Computed values

Experiment gives B (R-3m) a volume of 7.32 Å³/atom (diffraction). alpha-B (R$\bar{3}$m) was studied in r²SCAN, where its mean atomic volume equals 7.2 A^3/atom.

rhombohedral CsI$_{6}$LaNa$_{2}$ (R3) was studied in SevenNet-l3i5+D3(BJ) (machine-learned potential), where its heat of formation equals -1.68 eV/atom.

Within HSE06, W5Ru3 (Pm) is found to have a near-Fermi-level density of states (DOS, window half-width ≈ 0.2 eV) of 0.539 states/eV per atom.

Cs2CdBr (Cmcm) was studied in AM05, where its near-Fermi-level density of states (DOS, window half-width ≈ 0.4 eV) equals 0.410 states/eV per atom.

Within r²SCAN, orthorhombic CuRuY (Imma) ((001) in-plane biaxial strain of -2%) is found to have a mean atomic volume of 16.7 A^3/atom.

As measured, unstrained B2Mn (AlB2 type, P6/mmm) has a saturation moment per atom of 0.0833 μB (bulk magnetic measurements). AlB2-type B$_{2}$Mn ([0001], [11$\bar{2}$0] shear strain component = +2.25%) was studied in PBEsol+SOC, where its magnetic moment equals 0.00 μ_B/atom.

Within LDA, tetragonal In$_{6}$LiZr (P4/mmm) is found to have a near-Fermi-level density of states (DOS, window half-width ≈ 0.2 eV) of 0.376 states/eV per atom.

Fe2Rh (Fd-3m) was studied in rSCAN, where its magnetic moment equals 2.15 μ_B/atom.